Within GGA-PBEsol, a (001)-oriented surface of AuV2 (C2/m, monoclinic) (d_slab = 5.9 Å) is found to have a work function of 4.76 eV.

A neutral Al vacancy defect (Vac_Al) (site 2 of 3) in Al3CaGe (P1, triclinic) (pure-element reservoirs, 25-atom supercell) was studied in GGA-PBEsol, where its formation energy equals 0.41 eV.

A (100)-oriented surface of orthorhombic NiO3Y (d_slab = 8.2 Å) was studied in HSE06, where its magnetic moment equals 0.20 μB per atom.

Cl substituting for Te in PdTe2 (Pa-3) (1 in 16) was studied in PET-OMAD-S (machine-learned potential), where its substitution energy equals -0.08 eV.

A (010)-oriented surface of GeNi2SiTi2 (Pmc2_1, orthorhombic) (d_slab = 21.1 Å) was studied in HSE06, where its density of states within about 0.2 eV of the Fermi level equals 0.226 states/eV per atom.

A neutral Nb vacancy defect (Vac_Nb) (site 2 of 3) in C2N2Nb3Ta5 (P3m1, trigonal) (pure-element reservoirs, 48-atom supercell) was studied in r²SCAN, where its formation energy equals 3.15 eV.

Within r²SCAN, La2AlSi2 (P4/mbm) is found to have a density of states within about 0.4 eV of the Fermi level of 0.443 states/eV per atom.

A (100)-oriented surface of AsGa2Sb (Pmn2_1, orthorhombic) (d_slab = 10.4 Å) was studied in GGA-PBEsol, where its ionization energy equals 4.73 eV.

Cl6Cu2Te (R-3, rhombohedral) was studied in r2SCAN+D3(BJ), where its electron effective mass equals 0.87 electron masses.

A (100)-oriented surface of FO4Rb3 (I4/mmm, tetragonal) (d_slab = 8.1 Å) was studied in GGA-PBEsol, where its surface energy equals 0.27 J/m².

A neutral Ag vacancy defect (Vac_Ag) in Ag2LaPd4 (I4/mmm, tetragonal) (28 atoms/cell) was studied in HSE06, where its density of states within about 0.4 eV of the Fermi level equals 0.303 states/eV per atom.

Within HISS, a (100)-oriented surface of AlBP2 (Pmn2_1, orthorhombic) (d_slab = 15.5 Å) is found to have an electron affinity of 3.55 eV.

Within HLE17, a Pb atom occupying an Y lattice site (Pb_Y) in AlO3Y perovskite (on 1 of 8 sublattice sites) is found to have a net spin moment of the cell of 1.002 μB and a largest spin moment on one atom of 0.250 μB.

Within GGA-PBEsol, Cl5Cs2Tl (I4mm, tetragonal) is found to have an elastic constant C13 of 8.43 GPa, an elastic constant C33 of 14.28 GPa, an elastic constant C44 of 1.65 GPa, a Poisson's ratio (Hill average) of 0.384, a longitudinal speed of sound in a polycrystal of 1.898 km/s and a transverse speed of sound in a polycrystal of 0.823 km/s.

Within HISS, a neutral Hg-on-Se antisite (next to 1 Mg and 3 Zn) in MgHgZnSe3 (P3m1) (24-atom cell) is found to have a theoretical widest gap near the Fermi level of 0.964 eV and a theoretical gap between filled and empty levels of 0.000 eV.

As substituting for Se (next to 1 V and 2 Zr) in ZrVSe4 (P2/m) (6.25% As) was studied in r²SCAN, where its density of states within about 0.4 eV of the Fermi level equals 0.447 states/eV per atom, its spin polarisation near the Fermi level equals 56.69 %, its net spin moment of the cell equals 4.038 μB and its largest spin moment on one atom equals 1.497 μB.

Within TASK, Al2LiNaSe4 (I-4, tetragonal) (remark: doubtful) is found to have a hole mass (harmonic mean over directions) of 0.803 m_e.

Within HSE06, Pb substituting for K in RbKZnGe (Amm2) (1 in 8) is found to have a largest spin moment on one atom of 0.099 μB.

A (100)-oriented surface of Ca4NPd2 (I4/mmm, tetragonal) (d_slab = 4.7 Å) was studied in r²SCAN (remark: doubtful: it includes the strain energy of another functional's geometry), where its surface energy equals 0.64 J/m².

A neutral native N interstitial (N_i) in AlGa5N4P2 (R3, rhombohedral) (24 atoms/cell) was studied in GGA-PBEsol, where its theoretical gap between filled and empty levels equals 0.160 eV.

Within HSE06, a (11-20)-oriented surface of Al2C2Hf3Nb (P3m1, trigonal) (d_slab = 6.4 Å) is found to have a density of states within about 0.2 eV of the Fermi level of 0.396 states/eV per atom.

Within SCAN, a Pt atom occupying a vanadium lattice site (Pt_V) in Mg3O8V2 (Cmce, orthorhombic) (on 1 of 4 sublattice sites) is found to have a net spin moment of the cell of 1 μB and a largest spin moment on one atom of 0.423 μB.

A (100)-oriented surface of Al4CoNiRu2 (I4/mmm, tetragonal) (d_slab = 10.4 Å) was studied in HISS, where its work function equals 4.85 eV.

ClHYZr (R3m, rhombohedral) was studied in GGA-PBEsol, where its density of states within about 0.4 eV of the Fermi level equals 0.887 states/eV per atom.

Al4As2GaInP4 (Cm, monoclinic) was studied in HSE06, where its energy of mixing from In5GaP4As2 and Al5GaP4As2 in the Cm structure equals 5.476 meV/atom.

A Nb atom occupying a Ti lattice site (Nb_Ti) (next to 6 Ge) in Ge2SiTi3 (P6_3/mmc, hexagonal) (on 1 of 18 sublattice sites) was studied in GGA-PBEsol, where its substitution energy equals 0.58 eV.

Within r²SCAN, the (101) surface of TaNb2Ge2 (P4/mbm) (9.4 Å film) is found to have a work function of 3.95 eV.

In experiments on MgSnN2 (alloy, Fm-3m), the band gap is 2.3 eV. MgSnN2 (I-42d) was studied in r²SCAN, where its theoretical band gap equals 1.51 eV.

Within HSE06, a neutral N vacancy defect (Vac_N) (next to 3 Hf and 3 Zr) in Hf2N3Zr2 (P-1, triclinic) (28 atoms/cell) is found to have a density of states within about 0.4 eV of the Fermi level of 0.323 states/eV per atom.

Within GGA-PBEsol, a (100)-oriented surface of GeNi3Se4 (I-42m, tetragonal) (d_slab = 10.7 Å) is found to have a work function of 4.70 eV.

Within HSE06, a (100)-oriented surface of Br5Cs2ITi (I4mm, tetragonal) (d_slab = 15.3 Å) is found to have a surface energy of 0.07 J/m².

A Li atom occupying a Sc lattice site (Li_Sc) in orthorhombic perovskite AlO3Sc (on 1 of 8 sublattice sites) was studied in WC (remark: doubtful: the moment doesn't fit the electron count, so bands are partly filled on this k-mesh), where its net spin moment of the cell equals 1.63 μB and its largest spin moment on one atom equals 0.369 μB.